NaAlO2 in I-42d by M06-SX => theoretical band gap 6.3 eV
HfCs₂Br₅I in I4mm, -2% uniaxial deformation along [110] by r2SCANh => theoretical band gap 3.7 eV
2H-WSe₂ in P6₃/mmc by HSE12 => theoretical band gap 1.7 eV [lab value: band gap 1.23 eV]
Cs3TlF4 in R3m by optB88-vdW => theoretical band gap 4.2 eV
Ga3Al2N4P in Cm, +2% biaxial strain in the (010) plane by mBJ => theoretical band gap 0.9 eV
InCuMgTe₃ in Cm by GW (G0W0 from HSE06) => theoretical band gap 1.5 eV
CsBaCl3 in P4/mbm by HSE06 hybrid DFT => theoretical band gap 6.2 eV
AgAu₅ in P2/m by WC => theoretical band gap 0.0 eV
InGa2Al3Sb6 in P3m1, +2% biaxial strain in the (11-20) plane, other dimensions held by r2SCAN50 => theoretical band gap 2.5 eV
LaY₂Mg₃ in P4/mmm by rMS-RPBEl => theoretical band gap 0.0 eV
Hf₃S₃SeTe₂ in P31m by r2SCAN+D3(BJ) => theoretical band gap 0.4 eV
SrCO₃ in C2/m by TASK => theoretical band gap 6.5 eV
CuGdOSe in P4/nmm, +2.25% uniaxial deformation along [100] by HSEsol => theoretical band gap 2.2 eV
Li2O in P42/mnm by HSE06 hybrid DFT => theoretical band gap 5.1 eV [lab value: Li2O (Fm-3m): band gap 8.0 eV (single crystal)]
Cs2CdO2 in I4/mmm by PBEsol+D3 => theoretical band gap 1.7 eV
HfPbO₃ in P2₁/m by TPSSh => theoretical band gap 3.1 eV [lab value: HfPbO3 (perovskite, Pbam): band gap 3.4 eV (optical measurement)]
TlWOBr₄ in C2/m, +0.8% (100) biaxial strain by HSE06 hybrid DFT => theoretical band gap 0.0 eV
Zr3TiSe2Te6 in P2/m, +2% biaxial strain in the (001) plane, other dimensions held by rVV10 => theoretical band gap 0.0 eV
Al₂Pt₆B in Fm-3m, keeping the Rh₆Al₂B lattice by HSEsol+SOC => theoretical band gap 0.0 eV
Cu2In2SO3 in Cm by DFT-LDA (remark: doubtful: the gap is so narrow that the bands may be crossed or inverted) => theoretical band gap 0.1 eV
AlInTe₃ in P2₁/m, strained +2.4% in shear between [010] and [001] by mBEEF => theoretical band gap 0.8 eV
GaTeCl in P2₁/m by DFT-LDA => theoretical band gap 0.7 eV
ZnPtHfMg in F-43m by r2SCAN meta-GGA => theoretical band gap 0.0 eV
Ga2TaAsO8 in Cmmm by HSE06 hybrid DFT => theoretical band gap 3.0 eV
Y3Sc5O4 in C2 by HSE06 hybrid DFT => theoretical band gap 0.0 eV
V₂TiBaO₈ in P-3m1 by DD-r2SCANH => theoretical band gap 4.8 eV
SnI₄ in P-43m by HSE06+D3 => theoretical band gap 2.5 eV [lab value: SnI4 (Pa-3): optical gap 2.6 eV (film, UV-vis absorption)]
Mo₃Ti₃Si₄ in Amm2 by r2SCAN meta-GGA => theoretical band gap 0.0 eV
MgTi4AlC2 in P-6m2, on the lattice of MgV4AlC2 by r2SCAN+SOC => theoretical band gap 0.0 eV
YBS₃ in C2/m, +2.25% (001) biaxial strain by DD-RSH-CAM => theoretical band gap 2.4 eV
ZrTl₂F₆ in P-3m1, 5 GPa by DFT-LDA => theoretical band gap 4.5 eV
AlInSc₂N₄ in P2/m, +3.6% uniaxial deformation along [100] by WC => theoretical band gap 1.2 eV